First-principles data

[LAK] Nb2CN (P4/mmm), shear strain of +2.25% between the [110] and [001] directions: computed band gap = 0.0 eV
[LAK] Sb2Te3, two-dimensional crystal: ionization potential = 5.1 eV
[DFT-PBEsol] PtPdGe2 (P21/m), ε_[010] = -1.5%, uniaxial: volume = 16 Å3/atom
[PET-OMat-S (machine-learned potential)] Sc2AlInN4 (Fmmm): polycrystalline transverse sound velocity = 4.783 km s⁻¹, ΘD (elastic) = 705.7 K
[PBE+U] Gd3Mn2Ge3 (Cmcm): magnetization M = 1.9 μB per atom
[DFT-PBE] WReO6 (P4/mmm): crystal density = 6.972 g/cm^3, mean nearest-neighbour distance = 1.900 Å, unit cell dimension a = 3.813 Å, c lattice constant = 7.634 Å, mean distance d_avg of the 5 nearest atoms from the Re site = 1.899 Å
[GFN1-xTB (tight binding)] Ga3AlN4 (Pmc21), -3% uniaxial strain along [100]: strain-induced change in total energy = 5.297 meV atom⁻¹, uniaxial stress (tension positive) = -4.416 GPa
[DFT-r2SCAN] 2H-LiNbS2: volume = 16 Å3/atom; vs measured: volume 15.49 Å³/atom (diffraction)
[DFT-PBE] pyrophanite (MnTiO3) (R-3), shear strain of +2.25% between the [1-100] and [11-20] directions: mean nearest-neighbour distance = 1.930 Å, shortest Ti–neighbor distance in the first coordination shell = 1.887 Å, maximum first-shell bond length around titanium = 2.128 Å
[DFT-PBE] Al4PAsSb2 (P1): crystal density = 3.659 g/cm^3, mean nearest-neighbour distance = 2.493 Å, unit cell dimension a = 7.245 Å, lattice parameter b = 8.379 Å, c lattice constant = 8.380 Å, mean distance d_avg of the 4 nearest atoms from the Al site = 2.568 Å
[DFT-PBEsol] ordered LiCl0.75Br0.25 (C2/m): me* = 0.44 mₑ
[DFT-r2SCAN] NaI (Fm-3m), -4.5% strain along the [111] axis, no transverse cell relaxation (remark: doubtful: differences from other cells or methods may come from unequal k-meshes, smearings or other settings): wavenumber of the lowest-lying optical phonon at the Brillouin zone centre (negative if imaginary) = 126.1 1/cm
[DFT-r2SCAN] A7 Sb, biaxially strained by -1% in the (0001) plane (remark: doubtful): DOS within ~0.2 eV of EF = 0.070 states/eV per atom
[rigid-ion Morse (force field)] hexagonal delafossite CuScO2, biaxially strained by -2% in the (0001) plane: volume = 12 Å3/atom; vs measured: unstrained CuScO2 (P63/mmc): volume 12.74 Å³/atom (290 K, diffraction)
[DFT-PBE] FeMn2 (P-3m1) (remark: doubtful): volume = 11 Å3/atom
[HSE06@PBE] Hf2GeSiO8 (R3m): computed band gap = 6.1 eV